KBiGeS4 (P21/c): theory against experiment

Volume. Calculations give 25.84 Å³/atom with r2SCAN+rVV10 and 27.22 Å³/atom with r2SCAN. Experiment gives 26.33 Å³/atom (93 K, diffraction).